First-principles data

With DFT (PBE), we obtain for the (10-10) facet of rhombohedral In1 N2 Sc1 (R-3m, rhombohedral) (slab thickness = 3.8 Å) an ionization energy of 4.16 eV. With hybrid DFT (HSE06), we obtain for the (11-20) facet of CuPt-ordered In2PAs (slab thickness = 6.3 Å) an ionization energy of 5.43 eV. Calculations on a (001) thin film of GeO2 (germanium oxide) (thickness: approx. 9 Å) with DFT (PBE) yield an ionization energy of 7.05 eV. Calculations on the (001) surface of α-cristobalite-like CO2 (P41212) (4.2 Å film) with DFT (PBEsol) yield an ionization energy of 9.18 eV. Calculations on a two-dimensional structure of monoclinic Ge2 S1 Se1 (P21/m, monoclinic) (1-layer-thick film) with rev-vdW-DF2 yield an ionization energy of 4.80 eV. Experimentally, Ge2 S1 Se1 (alloy, Pnma) has an ionisation energy of 5.6 eV (XPS). Calculations on the (11-20) facet of trigonal Hg1 S1 Se1 Zn1 (P3m1, trigonal) (slab thickness = 6.0 Å) with DFT (PBEsol) yield an ionization energy of 5.79 eV. Calculations on the (11-20) facet of trigonal Al1 As3 Ga1 In1 (P3m1, trigonal) (slab thickness = 8.2 Å) with DFT (PBEsol) yield an ionization energy of 5.11 eV. Calculations on the (010) facet of orthorhombic In1 N3 Sc2 (Immm, orthorhombic) (slab thickness = 6.8 Å) with DFT (PBEsol) yield an ionization energy of 4.09 eV. With optB88-vdW, we obtain for a two-dimensional structure of monoclinic Bi1 Sb1 Te3 (P2/m, monoclinic) (1-layer-thick film) an ionization energy of 5.33 eV. With DFT (PBEsol), we obtain for the (11-20) facet of hexagonal C1 F1 O3 Rb1 Sr1 (P-6m2, hexagonal) (slab thickness = 5.3 Å) an ionization energy of 5.21 eV. With DFT (r2SCAN), we obtain for the (111) surface of vacancy-ordered double perovskite Rb2PdCl6 (Fm-3m) (17.1 Å film) an ionization energy of 7.01 eV. Calculations on a sheet of InGaSe2 (P63mc) (3 layers) with PBE+D3(BJ) (remark: doubtful) yield an ionization energy of 5.68 eV.